Computed values

1. GeSi₂C₃ (P3m1): vdW-DF-C09 computed smallest direct gap 3.242 eV
2. L12 Pt₃Pd: DFT-PBE lowest optical phonon at the zone centre (negative if imaginary) 119.1 cm⁻¹
3. Co₃RuGeSi₃ (R3): r²SCAN+rVV10 (remark: doubtful: it includes the strain energy of another functional's geometry) formation energy -0.4 eV/atom
4. GaAuSSe (P6̄m2): PBE+D3(BJ) (remark: doubtful) volume 24 Å³/atom
5. LuYSi₂O₇ (C2): DFT-r2SCAN hole mass (harmonic mean over directions) 2.748 m_e
6. KLaTi2O6 (P4/mmm), on the lattice of KLaHf2O6: DFT-PBEsol computed band gap 1.5 eV
7. Os₂LiK₂O₆ (R3̄): DFT (LDA) computed band gap 0.0 eV
8. 3R-WSe₂ (R3m): rev-vdW-DF2 shear modulus (Hill average) 35.62 GPa, Young's modulus (Hill average) 86.35 GPa, elastic constant C11 191.3 GPa, elastic constant C12 38.86 GPa, elastic constant C13 14.18 GPa [measured: WSe2 (P63/mmc): Young's modulus 258.6 GPa (monolayer)]
9. VZr₁₁O₂₄ (Pmm2): HSEsol largest spin moment on one atom 0.778 μB
10. AlIn₃As₄ (R3m): DFT-PBE volume 28 Å³/atom
11. YSc₂N₃ (I4/mmm): DFT-PBEsol bulk modulus 191 GPa
12. Mo₄Se₇Te (Cm): PET-OMat-S+D3(BJ) (machine-learned potential) volume 20 Å³/atom
13. HfTa2NbC4 (Cmmm): DFT-PBE volume 12 Å³/atom
14. Ti₃SrBa₂O₉ (P3̄m1): rigid-ion Morse (force field) shear modulus (Hill average) 89.53 GPa, Young's modulus (Hill average) 227.3 GPa, elastic constant C11 311.1 GPa, elastic constant C12 104.0 GPa, elastic constant C13 78.63 GPa, elastic constant C33 334.9 GPa
15. LaYSc2O6 (Cm): DFT-r2SCAN lattice constant a 13.47 Å, lattice constant b 3.473 Å, lattice constant c 6.425 Å, density 5.159 g/cm³, mean distance to the nearest neighbour 2.111 Å, β of the conventional cell 117.6 °
16. PbLi₂Si (P6₃/mmc): DFT-r2SCAN volume 22 Å³/atom
17. rock salt EuS (Fm3̄m), ε_[111] = -1.6%, uniaxial: DFT-PBE volume 25 Å³/atom [measured: unstrained EuS (Fm-3m): volume 26.58 Å³/atom (diffraction)]
18. MoZr₃N₂ (Imm2): DFT-PBE formation energy -1.1 eV/atom
19. Pd (I4/mmm): DFT-PBEsol volume 15 Å³/atom [measured: Pd (Fm-3m): volume 14.75 Å³/atom (diffraction)]
20. BPO₄ (P1), (001) biaxial strain, ε = -1%: DFT-PBEsol electron effective mass 0.82 m_e
21. Ti₂Zr₂Si₃Ge (Pm), +2.4% equibiaxial strain in (100), other strain components zero: DFT-PBE density of states within about 0.2 eV of the Fermi level 0.405 states/eV per atom, energy relative to the unstrained cell 17.95 meV/atom, mean in-plane stress, positive in tension 6.881 GPa
22. cubic HfPbO₃ (Pm3̄m): MACE-MPA-0 (machine-learned potential) (remark: without LO-TO splitting) highest zone-center phonon 529 cm-1
23. WSnO₅ (I4mm): DFT-PBEsol (remark: doubtful) electron effective mass 1.09 m_e
24. YScN₂ (P4/mmm), cell parameters taken from ScInN₂: DFT-PBEsol mean distance to the nearest neighbour 2.275 Å, mean distance from the Y site to its 6 nearest neighbours 2.283 Å